DFT results

orthorhombic Y₃GaO₆ (yttrium gallium oxide) (space group #73) by r²SCAN+U -> net moment 0.00 μB per atom
Pr4Mn8GeSi3C4 (space group Pm) by GGA-PBEsol -> density 7.10 g/cm³, energy above competing phases 51 meV/atom, states at Fermi level 0.67 per eV per atom
orthorhombic intermetallic MnCoAl (space group #63) by r²SCAN -> largest atomic moment 3.23 μB, magnetisation 0.00 T, size of the spin polarisation at Fermi level 0.00 %, lead of parallel spins over the best other order -128 meV per magnetic atom
orthorhombic FeGa₂N₃ (iron gallium nitride) (space group #36) by HSE -> computed least direct gap 3.39 eV
trigonal Sc₂TeO₆ (space group #163), treated as non-magnetic by r²SCAN+rVV10 -> density 4.95 g/cm³, cohesive energy 5.80 eV/atom
trigonal BaRuI₆ (barium ruthenium iodide) (space group #162) by r²SCAN -> density 4.32 g/cm³, energy above competing phases 127 meV/atom, cohesive energy 2.72 eV/atom
Ga2Te3 (space group Cc) by r²SCANh -> volume 32.0 Å³ per atom
MnP-type FeAs (space group #62), j: 1.2, double counting: fixed, bands: pbesol, kelvin: 600 by PBEsol+DMFT at 600 K with J = 1.2 eV and a fixed double counting, paramagnetic -> paramagnet's gap by DMFT 0.0 eV, mass enhancement by DMFT 3.35, electronic heat capacity coefficient γ by DMFT, per formula unit 23.5 mJ/(mol K²), paramagnet's largest lasting local moment along one axis by DMFT 1.31 μB, largest instantaneous local moment along one axis by DMFT 2.17 μB [measured: FeAs (Pnma): band gap = 0 eV (metallic, no gap)]
trigonal Sb₂B₃N₃Te₃ (space group #150) by r²SCAN+rVV10 -> net moment 0.00 μB per atom
monoclinic SrLaFeMoO₆ (space group #4) by r²SCAN+U -> bulk modulus 173 GPa
triclinic SnMo₂O₅ (tin molybdenum oxide) (space group #2) by r²SCAN+rVV10 -> volume 14.1 Å³ per atom
tetragonal K₂Cu₂TiTe₄ (potassium copper titanium telluride) (space group #132) by r²SCAN -> shear modulus 13 GPa, Young's modulus 33 GPa